First-principles data

orthorhombic PtRu (space group Pmma, orthorhombic) / r2SCAN / D(E) averaged from about 0.2 eV below to about 0.2 eV above E<sub>F</sub> 1.527 states/eV per atom / average v<sub>F</sub> 3.062 10⁵ m/s
orthorhombic Sn<sub>4</sub>CuLiScHf (space group Pmm2, orthorhombic) / PBEsol / D(E) averaged from about 0.2 eV below to about 0.2 eV above E<sub>F</sub> 0.509 states/eV per atom
fluorite-type In<sub>2</sub>Au, +1.5% [111] uniaxial strain / HSE06 / D(E) averaged from about 0.2 eV below to about 0.2 eV above E<sub>F</sub> 0.305 states/eV per atom / average v<sub>F</sub> 13.71 10⁵ m/s
fct PtFe / r2SCAN / D(E) averaged from about 0.2 eV below to about 0.2 eV above E<sub>F</sub> 0.618 states/eV per atom / average v<sub>F</sub> 5.311 10⁵ m/s / spin polarization near the Fermi level -55.07 % / maximum local spin moment 3.241 Bohr magnetons [experimental value: ordered moment = 2.8 μB (for Fe, by neutron diffraction, on a bulk sample)]
hexagonal PdK<sub>2</sub> (space group P6/mmm, hexagonal) / rMS-RPBEl / D(E) averaged from about 0.2 eV below to about 0.2 eV above E<sub>F</sub> 0.360 states/eV per atom / average v<sub>F</sub> 6.531 10⁵ m/s
hexagonal InVO<sub>3</sub> (space group P6<sub>3</sub>/mmc, hexagonal) / PBEsol+SOC / D(E) averaged from about 0.2 eV below to about 0.2 eV above E<sub>F</sub> 0.934 states/eV per atom / maximum local spin moment 1.950 Bohr magnetons / largest single-atom μ<sub>orb</sub> (magnitude) 0.042 Bohr magnetons
Ti2CrRuN4 (space group P3m1), on the lattice of Mo2CrRuN4 / rMS-RPBEl / D(E) averaged from about 0.2 eV below to about 0.2 eV above E<sub>F</sub> 0.634 states/eV per atom
tetragonal GaAg<sub>8</sub> (space group I4/mmm, tetragonal), using the Ag<sub>8</sub>Pb cell parameters / vdW-DF2 (remark: doubtful) / D(E) averaged from about 0.2 eV below to about 0.2 eV above E<sub>F</sub> 0.358 states/eV per atom
rhombohedral InAg<sub>2</sub>RhLa<sub>4</sub> (space group R-3m, rhombohedral) / r2SCAN / D(E) averaged from about 0.2 eV below to about 0.2 eV above E<sub>F</sub> 0.646 states/eV per atom
trigonal Mo<sub>3</sub>NbCN<sub>3</sub> (space group P3m1, trigonal), (0001) in-plane biaxial strain of +2.4%, no out-of-plane cell relaxation / AM05 / D(E) averaged from about 0.2 eV below to about 0.2 eV above E<sub>F</sub> 0.368 states/eV per atom
rhombohedral Al<sub>3</sub>RuW<sub>2</sub> (space group R-3m, rhombohedral) / rSCAN / D(E) averaged from about 0.2 eV below to about 0.2 eV above E<sub>F</sub> 0.478 states/eV per atom
rhombohedral AuPt<sub>2</sub>NiSc<sub>4</sub> (space group R-3m, rhombohedral) / PBEsol / D(E) averaged from about 0.2 eV below to about 0.2 eV above E<sub>F</sub> 0.663 states/eV per atom